First-principles data

| Formula | Space group | System | lab value | Method | Remark | Theoretical energy gap [eV] |
|---|---|---|---|---|---|---|
| zirconium rhenium silicide Zr<sub>4</sub>Re<sub>7</sub>Si<sub>6</sub> | Im-3m, #229 | NSP calculation | - | r²SCAN | - | 0.0 |
| NaCu3Te2 | R-3m | - | - | HSE06+D3 | - | 1.3 |
| CeZnAsN | R-3m | - | - | HSE | - | 0.8 |
| NaHF(BF<sub>4</sub>) | Cc, #9 | - | - | HSE | - | 10.0 |
| sodium beryllium fluoride NaBeF<sub>3</sub> | P2<sub>1</sub>3, #198 | start: r²SCAN | - | GW (G0W0 from r2SCAN) | - | 12.2 |
| RbAl(SeO<sub>4</sub>)<sub>2</sub> | P-1, #2 | - | - | HSE | - | 5.7 |
| silver gold sulfide Ag<sub>3</sub>Au<sub>5</sub>S<sub>4</sub> | P1, #1 | - | - | r2SCAN+rVV10 | - | 1.2 |
| thallium bismuth tin sulfide TlBiSnS<sub>4</sub> | Pmma, #51 | - | - | r²SCAN | - | 1.2 |
| AsI3 | P21/c | - | AsI3 (R-3): band gap = 2.31 eV (90 K, indirect, optical absorption) | r2SCAN+D4 | - | 2.1 |
| Gd<sub>2</sub>O<sub>2</sub>Te | I4/mmm, #139 | - | - | r²SCAN | - | 1.8 |
| Cs3CrF5 | P4/mmm | - | - | r2SCAN+U | - | 0.5 |
| lutetium magnesium titanium oxide Lu<sub>2</sub>MgTiO<sub>6</sub> | C2/m, #12 | - | - | HSE | - | 2.9 |
| intermetallic LiPrNiSn | F-43m, #216 | - | - | HSE | 4f levels left out | 0.6 |
| Ba2MgZn3Bi4 | P-4m2 | - | - | GGA-PBE | - | 0.0 |
| Sr<sub>2</sub>ScO<sub>3</sub>Cl | P4/nmm, #129 | - | - | HSE | - | 5.5 |
| SrPd2P2 | I4/mmm | - | band gap = 0 eV (a metal, no gap) | r²SCAN | - | 0.0 |